Computed values

Compound; Symmetry; System; Functional; Result; measured
U3RuRh2Sn3; P-6, no. 174; (0001) in-plane biaxial strain of +0.5%; BEEF-vdW; atomic volume 21.6 A^3/atom; -
Cs2AuAs; Cmcm, no. 63; -; TASK; electron effective mass m* 0.43 m_e; -
ordered Mg0.5Zn0.5HfPt2; R-3m, no. 166; [0001] axis strained uniaxially by +2.4%; r²SCAN+SOC; atomic volume 16.7 A^3/atom; -
Ga2PN; Amm2, no. 38; -; rev-vdW-DF2; ΔEf 0.03 eV/atom; -
C6H10Br2HgN2S4; P-1, no. 2; at 6 GPa; r²SCAN+D3(BJ); atomic volume 11.0 A^3/atom; C6H10Br2HgN2S4 (P-1) at ambient pressure: volume = 14.02 Å³/atom (293 K, diffraction)
Tl2NaSmCl6; Fm-3m; -; DFT (r2SCAN); ΔEf -1.79 eV/atom; -
Li2HgSiSe3Te; Cm, no. 8; -; hybrid DFT (HSE06); computed VBM–CBM gap 1.84 eV; -
Zr2Nb2CN; P3m1, no. 156; -; hybrid DFT (HSE06); computed VBM–CBM gap 0.00 eV; -